First-principles data

Q: What does SevenNet-l3i5 (machine-learned potential) give for TiCr2Ge6 [C222]?
A: The lowest Γ-point phonon frequency excluding acoustic modes (imaginary reported as negative) is 88.47 cm^-1.

Q: What does PBE+D4 give for CaCuOS [Pmmm] (remark: doubtful)?
A: The electronic DOS in a window of about ±0.2 eV centered on the Fermi energy is 0.231 states/eV per atom.

Task: estimate the r2SCAN result for rock-salt CsCl [Fm-3m].
Answer: electron effective mass 0.42 m_0

Q: What does r2SCAN give for Ta2Nb2V3N7 [C2/m] (+1.2% biaxial strain in the (001) plane)?
A: The cell parameter a is 13.37 Å, the b-axis length is 3.075 Å, the unit-cell edge length c is 7.469 Å, the density is 9.367 g/cm^3, the average nearest-neighbor distance ⟨d_NN⟩ is 2.069 Å and the minimum first-shell distance around N is 1.988 Å.

Task: estimate the EAM (force field) result for NiAu7 [Fm-3m].
Answer: lowest Γ-point phonon frequency excluding acoustic modes (imaginary reported as negative) 41.76 cm^-1

Q: What does PBEsol give for NiInCu [I4mm] (at 3 GPa)?
A: The atomic volume is 13.6 Å³ per atom.

Task: estimate the r2SCAN result for BiRuO3 [R3c] (+2.25% shear strain between [0001] and [1-100]).
Answer: electronic DOS in a window of about ±0.2 eV centered on the Fermi energy 0.617 states/eV per atom, strain energy per atom 1.628 meV atom⁻¹ and shear stress τ 1.905 GPa

Q: What does PBE+D3(BJ) give for AlB3N3P [Pmm2] (remark: doubtful)?
A: The harmonic mean of the directional hole effective masses is 0.454 m_0.

Q: What does rigid-ion Morse (force field) give for B3 ZnO (-1.5% biaxial strain in the (111) plane)?
A: The lowest Γ-point phonon frequency excluding acoustic modes (imaginary reported as negative) is 491.2 cm^-1.

Task: estimate the PBEsol result for IrCo [R-3m] (+2.4% uniaxial strain along [0001], other dimensions held).
Answer: calculated bandgap 0.00 eV

Task: estimate the PBEsol result for BaSrTiZrO6 [Pmmm].
Answer: density 5.773 g/cm^3, average nearest-neighbor distance ⟨d_NN⟩ 2.156 Å, cell parameter a 4.067 Å, b-axis length 5.702 Å, unit-cell edge length c 5.707 Å and mean distance between the titanium site and the 6 closest atoms 1.979 Å

Q: What does PBE give for BaCaTiNbO6 [P4mm] (at 10 GPa)?
A: The relative volume change is -5.256 %.

Q: What does LDA give for B2NP [Pmm2] (at 0.5 GPa) (remark: doubtful)?
A: The harmonic mean of the directional hole effective masses is 0.472 m_0.

Q: What does PBE+D3(BJ) give for ordered InP0.5As0.5 [R3m] (-1.2% biaxial strain in the (0001) plane)?
A: The strain energy per atom is 3.038 meV atom⁻¹ and the average in-plane stress (σ_xx + σ_yy)/2 (tensile > 0) is -1.514 GPa.

Task: estimate the MACE-MPA-0 (machine-learned potential) result for Bi2FeAlO6 [R3] (+0.8% biaxial strain in the (11-20) plane).
Answer: strain energy per atom 0.884 meV atom⁻¹ and average in-plane stress (σ_xx + σ_yy)/2 (tensile > 0) 1.421 GPa

Task: estimate the PBEsol result for Ti4FeS8 [C2/m] (at 5 GPa).
Answer: electronic DOS in a window of about ±0.4 eV centered on the Fermi energy 0.438 states/eV per atom

Q: What does PBEsol give for ZrTa2B3 [P-3m1] (on the lattice of ZrTa2C3)?
A: The calculated bandgap is 0.00 eV.

Task: estimate the PET-MAD-S 1.6 (machine-learned potential) result for LiCrRu2 [Fm-3m] (-0.5% biaxial strain in the (001) plane) (remark: without LO-TO splitting).
Answer: highest Γ-point phonon frequency 511 cm^-1

Task: estimate the PBE result for CsSnI2Br perovskite [P4/mmm] (-0.75% uniaxial strain along [100]) (remark: doubtful: the gap is so narrow that the bands may be crossed or inverted).
Answer: calculated bandgap 0.12 eV
Experimentally, unstrained CsSnI2Br (phase not stated) has an optical gap of 1.37 eV (Tauc plot).

Q: What does PBE+D3(BJ) give for PbCdTe2 [P-6m2]?
A: The enthalpy of formation is -0.08 eV/atom.

Task: estimate the PBE result for a sheet of W2MoS6.
Answer: VBM depth below vacuum 5.74 eV

Task: estimate the MACE-MPA-0+D3(BJ) (machine-learned potential) result for trirutile-type Al2TeO6.
Answer: enthalpy of formation -2.42 eV/atom

Q: What does LDA+U give for Hf3PtS8 [P2/m]?
A: The electron effective mass is 0.66 m_0.

Q: What does GW (G₀W₀@PBE) give for KI [Fm-3m] (at 2 GPa)?
A: The calculated smallest direct gap is 6.212 eV.
Experiment gives KI (rocksalt, Fm-3m) at ambient pressure a band gap of 6.0 eV.

Task: estimate the PBEsol result for WNbAlC [P-3m1].
Answer: density 9.579 g/cm^3, average nearest-neighbor distance ⟨d_NN⟩ 2.295 Å, cell parameter a 3.046 Å, unit-cell edge length c 13.62 Å and mean distance between the tungsten site and the 3 closest atoms 2.123 Å

Task: estimate the PET-OMat-S (machine-learned potential) result for CSi3 [Cmcm].
Answer: incompressibility 124 GPa

Q: What does PBE give for K4SnS4 [P-43m] (+0.75% biaxial strain in the (001) plane) (remark: doubtful)?
A: The harmonic mean of the directional hole effective masses is 6.155 m_0.

Q: What does PET-OMAD-S (machine-learned potential) give for HfNbC2 [P4/mmm] (remark: without LO-TO splitting)?
A: The highest Γ-point phonon frequency is 605 cm^-1.

Q: What does WC give for hcp Co [P63/mmc] (-0.8% biaxial strain in the (0001) plane)?
A: The net spin moment is 1.59 μB/atom.
In experiments on unstrained Co (P63/mmc), the saturation moment per atom is 1.72 μB (single crystal, Magnetization curves down to 2.4 K).

Q: What does SevenNet-l3i5+D3(BJ) (machine-learned potential) give for GaAl6N7 [R3m] (+0.5% biaxial strain in the (0001) plane)?
A: The atomic volume is 10.7 Å³ per atom.

Q: What does SevenNet-l3i5+D3(BJ) (machine-learned potential) give for ordered GaTe0.25Se0.75 [P3m1]?
A: The Hill-averaged shear modulus G_H is 11.49 GPa, the modulus of elasticity (Hill average) is 30.41 GPa, the elastic tensor component C11 is 63.22 GPa, the elastic tensor component C12 is 28.03 GPa, the elastic tensor component C13 is 13.75 GPa and the elastic tensor component C33 is 36.73 GPa.

Q: What does PBEsol give for Li3Ag3PAs [P3m1]?
A: The cell parameter a is 4.387 Å, the unit-cell edge length c is 7.816 Å, the density is 5.740 g/cm^3, the average nearest-neighbor distance ⟨d_NN⟩ is 2.567 Å, the minimum first-shell distance around Li is 2.556 Å and the first-shell Li bond distance (max.) is 2.979 Å.